First-principles data

compound & space group & case & lab value & theory & remark & result \\
\hline
CaH2O2 & P-3m1 & - & - & DD-r²SCANH & - & computed widest DOS gap near the Fermi level E$_F$ 8.342 eV; computed energy gap between occupied and unoccupied states 8.342 eV \\
Sc$_3$PtGa$_2$Al$_3$ & P$\bar{6}$2m, hexagonal & neutral interstitial Al, 27 atoms per supercell & - & LDA & - & density of states N(E) averaged over approximately E$_F$ ± 0.4 eV 0.411 states/eV per atom \\
KLiZnTe$_2$ & C2/m, monoclinic & - & - & PBEsol & - & mean atomic volume 28.8 Å3/atom \\
ordered Cd$_{0.6}$Hg$_{0.4}$Te & Imm2, orthorhombic & (100) surface plane, 4.6 Å thick film & - & PBEsol+D3 & - & computed lowest direct band-gap energy E$_{dir}$ 1.952 eV \\
Ga6AlP7 & Imm2 & Si substituting for P (site 4 of 4), 1 in 14 & - & r2SCAN & - & cell parameter a 3.854 angstrom; unit-cell parameter b 27.17 angstrom; cell length c 5.470 angstrom; mean distance between the dopant and its 4 nearest neighbours 2.405 angstrom; change in average atomic volume 0.767 % \\
Zr$_2$Ni$_2$Sb & - & (100)-cut slab, ~10 Å thick, indexed on the ordered crystal's axes, outermost Ni replaced by Co & - & PBEsol & - & mean nearest-neighbour (NN) spacing 2.539 angstrom; thickness excluding van der Waals radii 8.756 angstrom; shortest interatomic distance between a substituted site and the remainder of the film 2.366 angstrom \\
Zr$_2$ScIr$_6$Co$_3$ & C2/m, monoclinic & - & - & r2SCAN & - & mean interatomic distance between zirconium and its 12 nearest neighbouring atoms 2.771 angstrom; mean interatomic distance between scandium and its 12 nearest neighbouring atoms 2.762 angstrom \\
Fe & - & (0001) film, about 8 Å thick, with Ag for the outermost Fe & - & PBEsol+DMFT & - & maximum PM-phase persistent d-shell moment 0.758 Bohr magnetons; largest instantaneous d-shell magnetic moment 1.959 Bohr magnetons; quasiparticle mass enhancement 1.934 \\
TiSi3C4 & Cm & (010) surface, 4.7 Å film & - & HSE06 & - & mean nearest-neighbour (NN) spacing 1.825 angstrom; vertical distance between the film's topmost and bottommost nuclei 3.397 angstrom; smallest interatomic separation 1.767 angstrom \\
Hf$_2$Ta$_5$C$_7$ & R$\bar{3}$m, rhombohedral & B on the C site (site 4 of 4), 4.76% B-doped & - & HSE06 & - & density of states N(E) averaged over approximately E$_F$ ± 0.4 eV 0.227 states/eV per atom \\
Co$_2$NiGa & P4/mmm, tetragonal & - & - & PBEsol & doubtful: the cell and its end members may not have kept one structure & energy relative to the composition-weighted average of Co$_3$Ga and Ni$_3$Ga in their Pm$\bar{3}$m forms 11.61 meV atom⁻¹ \\
Sc$_6$GeSe$_2$S$_3$ & C2/m, monoclinic & neutral interstitial Sc, 36-atom supercell, referenced to the pure elements & - & HSE06 & doubtful: it includes the strain energy of another functional's geometry & ΔE$_f$ 4.55 eV \\
Ag$_2$CdGeSe$_2$Te$_2$ & C2, monoclinic & Zn on the Ag site, site fraction 1/8 & - & r2SCAN & - & cell parameter a 13.66 angstrom; unit-cell parameter b 6.176 angstrom; cell length c 6.147 angstrom; mean distance between the dopant and its 4 nearest neighbours 2.579 angstrom; change in average atomic volume 0.047 % \\
U$_3$O$_8$ & P$\bar{3}$1m, trigonal & - & volume 15.12 Å³/atom (diffraction) & PBEsol & - & mean atomic volume 13.3 Å3/atom \\
ordered Cd$_{0.5}$Zn$_{0.5}$S & Pna2$_1$, orthorhombic & (110) surface plane, 10.3 Å thick film & - & HSE06 & - & ionization potential (IP) 6.51 eV \\
AlGa4N3As2 & P1 & - & - & HSE06 & - & computed band gap E$_g$ 1.65 eV \\
ordered Cd$_{0.5}$Zn$_{0.5}$Se$_{0.875}$Te$_{0.125}$ & Pm, monoclinic & - & - & HSE06 & - & computed widest DOS gap near the Fermi level E$_F$ 1.532 eV; computed energy gap between occupied and unoccupied states 1.532 eV \\
TaWS$_3$Se & - & N on the S site (site 1 of 3) in a sheet, site fraction 1/18 & - & HSE06 & - & density of states N(E) averaged over approximately E$_F$ ± 0.4 eV 0.320 states/eV per atom \\
Ti$_4$AuZn & P4/mmm, tetragonal & Zr on the Ti site (next to 8 Ti and 4 Zn), site fraction 1/16 & - & rVV10 & - & density of states N(E) averaged over approximately E$_F$ ± 0.4 eV 0.813 states/eV per atom \\
V7Rh & I4/mmm & (100) surface, 6.3 Å film & - & HSE06 & - & workfunction 4.80 eV \\
Ga$_3$AlN$_3$P & R3m, rhombohedral & O on the N site, site fraction 1/12 & - & r²SCAN+D4 & doubtful & total spin moment per cell 0.037 Bohr magnetons; maximum site-projected spin moment 0.004 Bohr magnetons \\
Y$_2$SnTe$_4$ & C2/m, monoclinic & - & - & PBEsol & without LO-TO splitting & highest Γ-point phonon frequency 178 cm-1 \\
Al$_2$NP & Pmc2$_1$, orthorhombic & (110) surface plane, 15.1 Å thick film & - & HISS & - & CBM depth below vacuum 3.29 eV \\
Sr$_3$Ca$_3$As$_4$P$_2$ & P$\bar{6}$2m, hexagonal & Sn on the P site, site fraction 1/6 & - & LDA & - & computed energy gap between occupied and unoccupied states 0.000 eV \\
Ta4Mo2ZnGa3 & Amm2 & - & - & PET-OMAD-S (machine-learned potential) & doubtful: the cell and its end members may not have kept one structure & energy relative to the composition-weighted average of Ta$_2$MoGa$_2$ and Ta$_2$MoZn$_2$ in their P4/mbm forms -11.44 meV atom⁻¹ \\
Mg$_3$Zr$_4$ & I4/mmm, tetragonal & - & - & PET-MAD-S 1.6 (machine-learned potential) & - & formation energy per atom 0.00 eV per atom \\
Y5RuCu4 & - & (110) film, about 7 Å thick, with Pd for the outermost Cu & - & LDA & - & density of states N(E) averaged over approximately E$_F$ ± 0.2 eV 0.696 states/eV per atom \\
Ga$_2$Ti$_2$O$_7$ & P2$_1$/c, monoclinic & Zn on the Ga site, site fraction 1/8 & - & PBEsol & doubtful & total spin moment per cell 0.335 Bohr magnetons; maximum site-projected spin moment 0.096 Bohr magnetons \\
Hf$_2$ZrMo$_3$N$_6$ & P$\bar{6}$2m, hexagonal & (10$\bar{1}$0) surface plane, 8.8 Å thick film & - & PBEsol & - & surface energy σ 2.39 J m-2 \\
Tl$_3$In$_2$I$_5$ & C2/m, monoclinic & (110) surface plane, 9.2 Å thick film & - & HISS & doubtful: it includes the strain energy of another functional's geometry & surface energy σ 0.13 J m-2 \\
Cs2CeCl6 & P-3m1 & (0001) surface, 12.0 Å film & - & N12-SX & doubtful: it includes the strain energy of another functional's geometry & surface energy σ 0.05 J m-2 \\
Rh3Pt & I4/mmm & (100) surface, 9.5 Å film & - & HSE06 & - & density of states N(E) averaged over approximately E$_F$ ± 0.2 eV 1.000 states/eV per atom \\